Computed values

| Crystal | Space group | System | Functional | Remark | Result | experiment |
|---|---|---|---|---|---|---|
| DyPd5Ge2 | Immm | - | PBEsol | - | average volume per atom 16.7 Å^3/atom | - |
| cubic perovskite NbO₃Sr | - | - | r²SCAN | - | density of states N(E) averaged over approximately E_F ± 0.2 eV 0.244 states/eV per atom | - |
| tetragonal Ag₄Ge₃Sr | P4/mmm, No. 123 | - | rev-vdW-DF2 | doubtful: it includes the strain energy of another functional's geometry | E_f -0.13 eV per atom | - |
| RbCuCoTe2 | I-4m2 | - | WC | - | net magnetic moment μ 0.48 μB per atom | - |
| tetragonal AgGe₂Ti | P4/nmm, No. 129 | cell parameters taken from HfAgGe₂ | WC | - | density of states N(E) averaged over approximately E_F ± 0.2 eV 0.561 states/eV per atom | - |
| tetragonal AsCdOY | P4/nmm, No. 129 | - | TASK | doubtful | electron effective mass 1.63 mₑ | - |
| hexagonal Ag₂Nb | P6/mmm, No. 191 | sheared by +3.38% between the [0001] and [11̄00] axes | r²SCAN | - | mean nearest-neighbour distance 2.700 angstrom; minimum first-shell distance around Ag 2.700 angstrom; distance from Ag to its farthest first-shell neighbor 3.066 angstrom | - |
| C6Cl2N2S4 | P21/c | at 2 GPa | r²SCAN+D3(BJ) | - | distance from S to its farthest first-shell neighbor 1.726 angstrom; relative volume variation -9.871 % | - |
| triclinic C₆H₂B₂Cl₂Se₄ | P1̄, No. 2 | biaxially strained by -1% in the (001) plane | rVV10 | - | calculated E_gap 2.62 eV | - |
| orthorhombic GeO₄Sr₂ | Fddd, No. 70 | +1.6% strain along [100], no Poisson relaxation | PBEsol | - | strain energy E_s 1.572 meV per atom; tension-positive uniaxial stress 2.249 GPa | - |
| W4Se5Te3 | Cm | +2.4% uniaxial strain along [010] | r²SCAN+D3(BJ) | - | average volume per atom 22.8 Å^3/atom | - |
| trigonal Br₆CsGeSb | P312, No. 149 | - | PBEsol | doubtful | hole conductivity effective mass (directional harmonic mean) 4.752 mₑ | - |
| Al4SiC4 | P63mc | -3% biaxial strain in the (0001) plane, other dimensions held | HSE06 | - | calculated smallest direct gap 2.716 eV; hole conductivity effective mass (directional harmonic mean) 0.990 mₑ; strain energy E_s 34.66 meV per atom; mean biaxial stress (tension positive) -17.70 GPa | unstrained Al4SiC4 (hexagonal wurtzite-type Al4SiC4, P63mc): smallest direct gap 3.2 eV (phase modulated spectroscopic ellipsometry) |
| rhombohedral C₅HfV₄ | R3̄m, No. 166 | - | r²SCAN | - | average volume per atom 9.6 Å^3/atom | - |
| rhombohedral NiPd₃Sb₆Sn₂ | R3̄, No. 148 | - | BEEF-vdW | - | density of states N(E) averaged over approximately E_F ± 0.4 eV 0.438 states/eV per atom | - |
| orthorhombic Ge₄Hf₂NbNi₄ | Immm, No. 71 | - | PBEsol | - | Debye temperature from elastic wave velocities 401.2 K | - |
| CaNi2As2 | P4/nmm | -3% biaxial strain in the (001) plane | r²SCAN | - | a-axis lattice constant 3.998 angstrom; c lattice constant 9.835 angstrom; crystallographic density D_x 6.492 g/cc; mean nearest-neighbour distance 2.499 angstrom; minimum first-shell distance around Ni 2.354 angstrom; distance from Ni to its farthest first-shell neighbor 2.391 angstrom | - |
| orthorhombic Bi₂PbS₄ | Cmcm, No. 63 | - | HSE06 | doubtful | optical extinction coefficient at a wavelength of 589 nm 0.399 | - |
| trigonal In₂PSb | P3m1, No. 156 | - | r²SCAN | - | bulk modulus K 52 GPa | - |
| orthorhombic MnPd₁₁ | Immm, No. 71 | AFM, alternating (110) planes | r²SCAN | doubtful: it includes the strain energy of another functional's geometry | energy referenced to the solution from a ferromagnetic initial guess 73.67 meV per Mn atom | - |
| hexagonal NiPdSiSr | P6̄m2, No. 187 | - | SCAN | doubtful: it includes the strain energy of another functional's geometry | E_f -0.61 eV per atom | - |
| triclinic AgCo₉Cu₂ | P1̄, No. 2 | - | MACE-MPA-0 (machine-learned potential) | - | average volume per atom 11.7 Å^3/atom | - |
| rhombohedral Ag₂AlCuSc₄ | R3̄m, No. 166 | - | PET-OMat-S (machine-learned potential) | - | average volume per atom 19.4 Å^3/atom | - |
| W3TaS2Se4Te2 | P3m1 | - | r²SCAN+D3(BJ) | - | E_f -0.60 eV per atom | - |